Simulation summary

| Compound | Symmetry | System | Functional | Remark | Result | experimental value |
|---|---|---|---|---|---|---|
| ordered Sr0.5Ca0.5TiF5 | C2, No. 5 | - | r2SCAN+rVV10 | - | V/N 15.5 Å3/atom | - |
| double perovskite Ba2MgWO6 | Fm-3m, No. 225 | - | LDA | - | average electronic part of the relative permittivity 4.598; direction-averaged n(0) 2.144; n_e − n_o 0.000 | - |
| Mo2Cu | I4/mmm, No. 139 | - | r2SCAN | - | ρ_ph(300 K) in the ab plane 55.45 uOhm cm; c-axis electron-phonon resistivity at 300 K 54.52 uOhm cm; EPC constant λ 1.166; mean free path l_e of conduction electrons at 300 K 1.975 nm | - |
| MgZrIrAl | F-43m, No. 216 | - | PET-MAD-S 1.6 (machine-learned potential) | - | polycrystalline longitudinal elastic wave velocity v_l 5.056 km/s; S-wave velocity of the polycrystalline material 2.677 km/s; θ_D from elastic constants 348.0 K | - |
| YCu2Si2 | I4/mmm, No. 139 | - | BEEF-vdW | - | average DOS within approximately ±0.2 eV of the Fermi level 0.235 states/eV per atom | - |
| AlBAs2 | P-4m2 | +0.5% biaxial strain in the (001) plane | r2SCAN | - | computed direct band gap 1.003 eV | - |
| B3P2Sb | P3m1, No. 156 | (0001) biaxial strain, ε = -0.5% | r2SCAN | - | ε_zz (z normal to the (0001) plane) 0.109 % | - |
| LiInC | F-43m, No. 216 | - | PBEsol | - | V/N 12.8 Å3/atom | - |
| 2H-SnS2 | - | shear strain of +0.75% between the [0001] and [11-20] directions | r2SCAN+D3(BJ) | without LO-TO splitting | highest optical phonon frequency at Γ 345 cm⁻¹ | unstrained SnS2 (P-3m1): highest zone-centre phonon = 339 cm⁻¹ (single crystal, room-temperature far-infrared reflectivity) |
| Ga4PAsSb2 | Pmm2 | - | rSCAN | - | harmonic mean of the directional hole effective masses 0.077 m_0 | - |
| Bi4Se3O4 | Amm2 | -2.4% biaxial strain in the (010) plane | PBEsol | - | strain energy 8.678 meV/atom; direction-averaged in-plane stress σ_ip (positive for tension) -3.062 GPa | - |
| Na2CdBr4 | Cmmm, No. 65 | - | MACE-MPA-0 (machine-learned potential) | - | Voigt–Reuss–Hill shear modulus 7.90 GPa; VRH-averaged elastic modulus E 19.94 GPa; Poisson's ratio from the Hill-averaged bulk and shear moduli 0.261; polycrystalline longitudinal elastic wave velocity v_l 2.581 km/s; S-wave velocity of the polycrystalline material 1.468 km/s; θ_D from elastic constants 154.8 K | - |
| β-Ga2O3 | C2/m, No. 12 | (001) biaxial strain, ε = +2% | LDA | - | strain energy 8.807 meV/atom; direction-averaged in-plane stress σ_ip (positive for tension) 6.766 GPa | - |
| Mg4LaSi3 | P4/mmm, No. 123 | - | r2SCAN | - | formation enthalpy -0.37 eV/atom | - |
| SrO | Pm-3m, No. 221 | - | DD-r2SCANH | - | computed direct band gap 5.388 eV | SrO (NaCl type, Fm-3m): smallest direct gap = 5.79 eV (single crystal, 2 K, direct gap at X point) |
| AuZn | P-6m2, No. 187 | - | PBEsol | doubtful | mean Fermi velocity ⟨v_F⟩ 9.806 10⁵ m/s | - |
| Cu3MoN4 | Pmn21, No. 31 | - | PBEsol+DMFT | - | computed band gap E_g 0.00 eV | - |
| LaHTe2 | P21/m | - | BLYP | - | electron effective mass m* 1.33 m_0 | - |
| ordered Sn0.5Si0.5O2 | Cmmm, No. 65 | (001) biaxial strain, ε = -1.5% | GW (G₀W₀@r2SCAN) | - | computed direct band gap 4.982 eV | - |
| BaZnIn2Ge | Imm2, No. 44 | - | PET-OMat-S (machine-learned potential) | without LO-TO splitting | highest optical phonon frequency at Γ 168 cm⁻¹ | - |
| Pt3Pd | I4/mmm, No. 139 | biaxially strained by +3% in the (001) plane, cell otherwise fixed | HSE06 | - | computed band gap E_g 0.00 eV | - |
| CsInSe2 | C2/c, No. 15 | - | LDA | - | formation enthalpy -0.90 eV/atom | - |
| CsCl-type LaIn | - | - | PBEsol | - | bulk modulus K 54 GPa | - |
| vacancy-ordered double perovskite Rb2TiCl6 | Fm-3m | - | HISS | - | computed direct band gap 4.127 eV | - |